First-principles data

| formula | symmetry | system | observed | method | remark | result |
|---|---|---|---|---|---|---|
| Nd₃Te₄ | I4̄3d, no. 220 | - | volume = 29.95 Å³/atom (diffraction) | optB86b-vdW | - | volume 30.4 Å³/atom |
| BaIn2O4 | P21/c | - | - | DFT (PBE) | - | lattice constant a 10.553 Å; lattice constant b 5.914 Å; lattice constant c 14.646 Å; cell angle β 110.09 degrees |
| AlAs | - | - | a = 5.66 Å (298 K) | revPBE+D3 | - | lattice constant a 5.635 Å |
| Cs | Fm3̄m, no. 225 | - | - | revPBE+D3 | - | lattice constant a 7.800 Å |
| hexagonal Laves phase CaMg₂ | - | - | a = 6.253, c = 10.143 Å (diffraction) | DFT-LDA | - | lattice constant a 6.091 Å; lattice constant c 9.843 Å |
| strontianite (SrCO₃) | - | - | volume = 12.84 Å³/atom (diffraction) | MS2 | - | volume 12.9 Å³/atom |
| rhombohedral Bi₂Te₃ | - | - | highest zone-centre phonon = 133 cm⁻¹ (rhombohedral, 300 K, Raman) | rVV10 | without LO-TO splitting | highest zone-center phonon 133 cm-1 |
| MgNi3C | Pm-3m | - | Debye temperature = 280 K (cubic anti-perovskite) | rVV10 | - | longitudinal speed of sound 6.16 km/s; transverse speed of sound 2.83 km/s; Debye temperature 411 K |
| Cs4Ge(P2Se6)2 | Pca21 | - | - | r2SCAN+D4 | - | formation energy -0.68 eV/atom |
| CoP₃ | Im3̄, no. 204 | - | - | r2SCAN meta-GGA | - | elastic constant C33 344 GPa; elastic constant C44 125 GPa; elastic constant C66 125 GPa |
| matlockite-type SrClF | - | - | C11 = 93.8 GPa (ultrasonic and Brillouin scattering), C12 = 29.6 GPa (ultrasonic and Brillouin scattering) | rev-vdW-DF2 | - | isotropic shear modulus 27.2 GPa; isotropic Young's modulus 69.7 GPa; isotropic Poisson's ratio 0.283; elastic constant C11 92.0 GPa; elastic constant C12 29.1 GPa; elastic constant C13 40.8 GPa |
| Ba₃P₃O₁₀Cl | Pca2₁, no. 29 | using the r²SCAN-relaxed structure | - | G0W0@HSE06 | - | theoretical least direct gap 8.86 eV |
| chalcopyrite CdSnP2 | I-42d | on the r2SCAN+rVV10 structure | band gap = 1.17 eV (chalcopyrite) | G0W0@r2SCAN | - | theoretical band gap 1.17 eV |
| LiYbW₂O₈ | P2/c, no. 13 | - | - | revPBE+D3 | - | spin moment of Yb 0.82 μB |
| alpha-BiB3O6 | C2 | - | - | SCAN | - | formation energy -2.27 eV/atom |
| Magnéli phase V₄O₇ | - | - | Debye temperature = 729 K | r2SCAN+U | - | longitudinal speed of sound 8.51 km/s; transverse speed of sound 4.44 km/s; Debye temperature 680 K |
| CsCl-type TlBr | Pm-3m | on the r2SCAN+rVV10 structure | band gap = 2.68 eV (CsCl type) | r2SCAN+rVV10 with independent particles and G0W0's gap, where absorption reaches 1 per μm | - | theoretical optical gap 3.29 eV |
| Ba2V4Te3O18 | C2/c | on the r2SCAN structure | - | B3LYP | it relaxed far from the starting structure | theoretical least direct gap 4.59 eV |
| Pd | - | - | volume = 14.71 Å³/atom (diffraction) | B3LYP | - | volume 15.9 Å³/atom |
| MgIn₂S₄ | Imma, no. 74 | - | - | r2SCAN meta-GGA | - | lattice constant a 7.664 Å; lattice constant b 7.582 Å |
| KB₃O₅ | P2₁/c, no. 14 | - | - | revPBE+D3 | - | volume 12.3 Å³/atom |
| orthorhombic OsB2 | Pmmn | - | - | RPBE | - | elastic constant C33 730 GPa; elastic constant C44 185 GPa; elastic constant C66 187 GPa |
| spinel CuRh₂S₄ | - | - | a = 9.79 Å (cubic spinel, ceramic, X-ray diffraction) | RPBE | - | lattice constant a 9.959 Å |
| chalcopyrite AgGaS₂ | - | - | - | DFT-LDA | - | highest phonon at Γ with LO-TO splitting 390 cm⁻¹ |
| clinopyroxene CaFeSi₂O₆ | - | - | a = 9.851, b = 9.021, c = 5.252 Å (powder XRD, on the paper's own axes) | r2SCAN+rVV10 | - | lattice constant a 9.821 Å; lattice constant b 8.942 Å; lattice constant c 5.212 Å; cell angle β 104.14 degrees |
| Na₂In₂SiS₆ | Cc, no. 9 | - | volume = 24.43 Å³/atom (293 K, diffraction) | BEEF-vdW | - | volume 26.1 Å³/atom |
| InF₃ | R3̄c, no. 167 | - | a = 5.419, c = 14.43 Å (VF3 type) | r2SCAN+D3 | - | lattice constant a 5.202 Å; lattice constant c 14.663 Å |
| CaZnOS | P63mc | on the r2SCAN structure | optical gap = 4.5 eV (the peak of the host exciton's band, not its onset, at 10 K, by luminescence excitation spectroscopy, on a powder) | r2SCAN0 | - | theoretical least direct gap 5.09 eV |
| cubic perovskite RbCoF₃ | - | - | RbCoF3 (phase not stated): ordered moment = 3 μB (for Co, 4.2 K) | revPBE | - | spin moment of Co 2.55 μB |
| EuMg₂Sb₂ | P3̄m1, no. 164 | - | - | r2SCAN0 | - | theoretical least direct gap 2.79 eV |
| LaNi₁₂B₆ | Cmc2₁, no. 36 | - | - | HSE06 hybrid DFT | - | spin moment of Ni 0.55 μB |
| orthorhombic GeS₂ | Fdd2, no. 43 | structure from r2SCAN with the rVV10 vdW correction | GeS2 (phase not stated): cohesive energy = 3.63 eV per atom (heats of formation) | RPA | - | cohesive energy 3.53 eV per atom |